At the r²SCAN+D3(BJ)-ATM level, Cu3O2F2 (space group P21/c) shows a max. atomic spin moment ms of 0.703 Bohr magnetons. According to r²SCAN+D3(BJ), lizardite-1T (Mg3H4Si2O9) has an atomic volume of 9.7 Å3/atom. Measurements on it find a volume of 9.95 Å³/atom (diffraction). At the HSE06 level, a V_Sc^{×} center in Sc2FeS4 (space group I41/amd) (28-atom simulation cell) (remark: doubtful: the run may have ended in a false, metastable or unconverged electronic or spin state) shows a mean density of states in a window of roughly ±0.4 eV centred on EF of 0.090 states/eV per atom, a spin polarization near the Fermi level of -96.66 % and a max. atomic spin moment ms of 3.851 Bohr magnetons. At the HSE06 level, Cs2Rb2Na8AsP3 (space group Fmm2) shows a theoretical band gap of 0.77 eV. According to HSE06, Ca2Ag (space group Pnma) has a mean density of states in a window of roughly ±0.4 eV centred on EF of 0.631 states/eV per atom. According to r2SCAN, a slab model of the (110) surface of La8PtAu2 (approximately 10 Å thick, indexed in the unit cell of the ordered structure) has a mean density of states in a window of roughly ±0.2 eV centred on EF of 1.214 states/eV per atom. According to PBEsol, Cd4ZnS4Se (space group R3m) has a hole effective mass (harmonic mean over directions) of 0.268 m_e, an isotropic shear modulus μ (Hill approximation) of 19.17 GPa, a Young's modulus E in the Hill approximation of 52.14 GPa, a stiffness matrix element C11 of 92.60 GPa and a stiffness matrix element C12 of 48.13 GPa. At the PBEsol level, a (11-20)-oriented CoCuAl3 surface (space group R3m) (film 6.8 angstroms in thickness) shows a mean density of states in a window of roughly ±0.2 eV centred on EF of 0.633 states/eV per atom, a spin polarization near the Fermi level of -33.50 % and a max. atomic spin moment ms of 1.470 Bohr magnetons. According to PBEsol, the (010) surface of Ba3MoO6 (space group C2/m) (6.0 Å film) has an E_vac − E_VBM of 4.36 eV. According to PBEsol, NaLi3H4Se4 (space group P2) has a hole effective mass (harmonic mean over directions) of 0.889 m_e, an isotropic shear modulus μ (Hill approximation) of 5.68 GPa, a Young's modulus E in the Hill approximation of 15.27 GPa, a highest Gamma-point phonon wavenumber of the calculated cell of 2264 cm⁻¹, a ν (Hill average) of 0.344 and a longitudinal acoustic velocity (polycrystalline average) of 3.009 km/s. According to PBEsol+DMFT, MnPt5 (space group Cmmm) has a long-time d-shell moment in the paramagnet (maximum over sites) of 3.907 Bohr magnetons and a maximum short-time (τ = 0) d-shell moment of 4.017 Bohr magnetons. According to BEEF-vdW, an In_Mg center (next to 8 Pt and 4 Zn) in Mg3Pt4Zn (space group C2/m) (site fraction 1/12) (remark: doubtful) has a mean density of states in a window of roughly ±0.4 eV centred on EF of 0.247 states/eV per atom.